Crystal	Space group	Case	lab value	Method	Result
monoclinic ordered Ge1.5Si1.5N4	No. 6	-0.5% (100) biaxial strain	-	PBEsol	first-shell N bond distance (max.) 1.853 Å; out-of-plane strain normal to (100) 0.418 %
hexagonal YRu3Si2	No. 191	-	-	PBEsol	atomic volume 15.7 Å³/atom
monoclinic SnPSe3	No. 12	-	SnPSe3 (P21/c): volume = 25.23 Å³/atom (diffraction)	rev-vdW-DF2	atomic volume 28.3 Å³/atom
Ti3VSi8	Amm2	-	-	r2SCAN	lattice parameter a 7.112 Å; unit-cell edge length b 3.497 Å; lattice parameter c 13.36 Å; volumetric mass density 4.191 g/cm^3; average nearest-neighbor distance ⟨dNN⟩ 2.474 Å
cubic perovskite CsCdF3	-	-	-	PET-MAD-S 1.6 (machine-learned potential)	atomic volume 17.9 Å³/atom
rhombohedral Li2BiNbO6	No. 148	-	-	PBEsol	lowest Γ-point phonon frequency excluding acoustic modes (imaginary reported as negative) 127.3 cm⁻¹
hexagonal PdNi2	No. 194	-	-	PBEsol	magnetization M 0.52 μB per atom
monoclinic MnPtNi2	No. 12	-	-	PBE	average DOS within approximately ±0.2 eV of the Fermi level 1.146 states/eV per atom; Fermi velocity averaged over the Fermi surface 2.531 10⁵ m/s; spin polarization ratio near the Fermi energy -47.37 %; largest local magnetic moment (spin contribution) 3.304 Bohr magnetons
orthorhombic InGaAlAs3	No. 44	at the lattice parameters of InGaAlP3	-	HSE06@PBE	calculated energy band gap 1.80 eV
WTeSe	-	sheet, on the lattice of WTeS	-	HSE06	calculated energy band gap 1.80 eV
tetragonal Li2TaAsO6	No. 83	-	-	PET-OMAD-S (machine-learned potential)	atomic volume 10.3 Å³/atom
hexagonal HfMoN2	No. 194	external pressure of 4 GPa	-	PBEsol	lattice parameter a 2.927 Å; lattice parameter c 11.46 Å; volumetric mass density 11.81 g/cm^3; average nearest-neighbor distance ⟨dNN⟩ 2.196 Å; average Hf-site bond length (6 nearest neighbors) 2.255 Å